{"compound": "Hg4SSe2Te", "space_group": "P2/m", "method": "PBEsol", "remark": "without LO-TO splitting", "ω_max(Γ) [cm^-1]": 176}
{"compound": "WMoRu5Ir", "space_group": "#38", "method": "rMS-RPBEl", "DOS within ~0.2 eV of E_F [states/eV per atom]": 0.823}
{"compound": "HfTiMoPd", "space_group": "#99", "method": "rSCAN", "DOS within ~0.2 eV of E_F [states/eV per atom]": 0.640, "⟨v_F⟩ [10⁵ m/s]": 3.884}
{"compound": "IrPS", "space_group": "#198", "system": "+1.2% uniaxial strain parallel to [001]", "method": "HSE06", "lowest q = 0 optical phonon frequency ν_opt (minus sign if imaginary) [cm^-1]": 141.6}
{"compound": "CaNi3ZnAl", "space_group": "#10", "method": "HISS", "mean atomic volume [Å3/atom]": 14.8}
{"compound": "TeO3", "space_group": "R-3c", "system": "-1.5% uniaxial strain along [0001]", "method": "PBEsol", "remark": "without LO-TO splitting", "ω_max(Γ) [cm^-1]": 805}
{"compound": "β-krypton(II) fluoride", "method": "vdW-DF3-opt2", "computed VBM–CBM gap [eV]": 2.56}
{"compound": "TiPd6In", "space_group": "#123", "method": "PET-OMat-S (machine-learned potential)", "VRH shear modulus G [GPa]": 59.86, "Young's modulus E in the Hill approximation [GPa]": 159.0, "elastic stiffness constant C11 [GPa]": 208.7, "elastic stiffness constant C12 [GPa]": 126.1, "elastic stiffness constant C13 [GPa]": 129.6, "elastic stiffness constant C33 [GPa]": 197.9}
{"compound": "CoRhF6", "space_group": "R-3", "method": "r2SCAN", "mean atomic volume [Å3/atom]": 11.8}
{"compound": "Sc6Li2CdGa3", "space_group": "#71", "method": "vdW-DF2", "computed VBM–CBM gap [eV]": 0.00}
{"compound": "barium triselenide (BaSe3)", "space_group": "#113", "system": "under an applied pressure of 1.5 GPa", "method": "PBEsol", "lowest q = 0 optical phonon frequency ν_opt (minus sign if imaginary) [cm^-1]": 62.17, "lattice thermal conductivity (κ_xx + κ_yy + κ_zz)/3 at room temperature [W/(m K)]": 1.538, "lattice contribution to the thermal conductivity normal to the c axis at room temperature [W/(m K)]": 1.516, "lattice thermal conductivity in the c direction at room temperature [W/(m K)]": 1.581, "isotropic average of the lattice thermal conductivity tensor at room temperature in the absence of isotopic disorder [W/(m K)]": 1.552, "measured": "BaSe3 (P-421m) at ambient pressure: thermal conductivity 1.07 W/(m K) (polycrystal, 295 K, total thermal conductivity of a semiconductor)"}
{"compound": "Pb4SSe3", "space_group": "Pmmm", "method": "r2SCAN", "lowest q = 0 optical phonon frequency ν_opt (minus sign if imaginary) [cm^-1]": -47.31}
{"compound": "Sr2AlVO6", "space_group": "Fm-3m", "method": "OFR2", "E_f [eV/atom]": -2.98}
{"compound": "RuPdGa2", "space_group": "#225", "method": "PBEsol", "DOS within ~0.2 eV of E_F [states/eV per atom]": 0.433, "⟨v_F⟩ [10⁵ m/s]": 4.865, "VRH shear modulus G [GPa]": 58.94, "Young's modulus E in the Hill approximation [GPa]": 160.7, "elastic stiffness constant C11 [GPa]": 245.7, "elastic stiffness constant C12 [GPa]": 171.4}
{"compound": "Ga3In2As4Sb", "space_group": "#8", "method": "GFN1-xTB (tight binding)", "remark": "without LO-TO splitting", "ω_max(Γ) [cm^-1]": 258}
{"compound": "Cs2SrSnTe4", "space_group": "I-42m", "method": "PBEsol", "E_f [eV/atom]": -0.93}
{"compound": "Ba2VO4", "space_group": "#139", "system": "+3% equibiaxial strain in (100)", "method": "HSE06", "highest spin moment of any atom [μ_B]": 0.848, "total energy per atom referenced to zero strain [meV atom⁻¹]": 14.29, "average in-plane normal stress (+ tensile, − compressive) [GPa]": 4.676}
{"compound": "Li3AgCl4", "space_group": "#160", "system": "under biaxial strain of +2% in the (0001) plane, other dimensions fixed", "method": "PBEsol", "remark": "without LO-TO splitting", "ω_max(Γ) [cm^-1]": 388}
{"compound": "silver orthotellurate (Ag6TeO6)", "space_group": "#148", "method": "PBEsol", "VRH shear modulus G [GPa]": 16.86, "Young's modulus E in the Hill approximation [GPa]": 46.74, "elastic stiffness constant C11 [GPa]": 101.7, "elastic stiffness constant C12 [GPa]": 49.84, "elastic stiffness constant C13 [GPa]": 62.12, "elastic stiffness constant C33 [GPa]": 71.79}
{"compound": "MgTiPt2", "space_group": "#123", "method": "r2SCAN+D3(BJ)-ATM", "mean atomic volume [Å3/atom]": 15.3}
{"compound": "YScSn", "space_group": "#129", "method": "mBEEF", "E_f [eV/atom]": -0.75}
{"compound": "AlBNP", "space_group": "#26", "system": "+3% equibiaxial strain in (001)", "method": "PBEsol on HSE06 bands + SOC", "isotropically averaged electron mobility μ_e at room temperature [cm²/Vs]": 167.7, "average in-plane electron mobility at room temperature (strain plane) [cm²/Vs]": 209.6, "electron mobility perpendicular to the strained plane at room temperature [cm²/Vs]": 83.85, "μ_h (300 K, directional average) [cm²/Vs]": 161.8, "average hole drift mobility in the plane of strain at room temperature [cm²/Vs]": 197.2, "component of the hole mobility tensor normal to the strained plane at room temperature [cm²/Vs]": 91.14}
{"compound": "Zr2SiGeO8", "space_group": "I-4m2", "method": "B3PW91", "computed VBM–CBM gap [eV]": 6.74}
{"compound": "FeRh2In", "space_group": "#123", "system": "under an applied pressure of 3 GPa", "method": "LDA", "total magnetic moment per atom [μB per atom]": 1.03}
{"compound": "Sr2PtCu", "space_group": "#160", "system": "in the Sr2NiCu lattice", "method": "HSE06", "remark": "without LO-TO splitting", "ω_max(Γ) [cm^-1]": 227}
{"compound": "MoNi", "space_group": "#123", "method": "PET-OMat-S (machine-learned potential)", "elastic stiffness constant C44 [GPa]": 147.7, "Poisson's ratio (Hill)": 0.327, "longitudinal wave speed c_L in a polycrystal [km/s]": 5.964, "transverse elastic wave velocity in the polycrystal [km/s]": 3.022, "Debye temperature from elastic constants [K]": 427.6}
{"compound": "Hg4Zn2S3Se3", "space_group": "#156", "method": "LDA", "E_f [eV/atom]": -0.38}
{"compound": "Sn2Ge5Si", "space_group": "P3m1", "system": "+3% uniaxial strain along [0001]", "method": "PET-OMat-S (machine-learned potential)", "remark": "without LO-TO splitting", "ω_max(Γ) [cm^-1]": 340}
{"compound": "TiAg3", "space_group": "P63/mmc", "method": "r2SCAN", "remark": "doubtful", "lowest q = 0 optical phonon frequency ν_opt (minus sign if imaginary) [cm^-1]": -161.2}
{"compound": "Zr2W2C3", "space_group": "#166", "method": "r2SCAN+rVV10", "DOS within ~0.2 eV of E_F [states/eV per atom]": 0.347}
{"compound": "Cd3Hg2S5", "space_group": "I-4m2", "method": "PET-OMAD-S (machine-learned potential)", "mean atomic volume [Å3/atom]": 25.0}
{"compound": "In2AlN3", "space_group": "#156", "method": "PET-MAD-S 1.6 (machine-learned potential)", "lattice thermal conductivity (κ_xx + κ_yy + κ_zz)/3 at room temperature [W/(m K)]": 54.58, "lattice contribution to the thermal conductivity normal to the c axis at room temperature [W/(m K)]": 59.69, "lattice thermal conductivity in the c direction at room temperature [W/(m K)]": 44.36, "isotropic average of the lattice thermal conductivity tensor at room temperature in the absence of isotopic disorder [W/(m K)]": 54.97}